formula, symmetry, observed, method, atomic volume [A^3/atom]
α-BiB3O6, #5, volume = 11.13 Å³/atom (diffraction), r2SCAN+D3, 11.0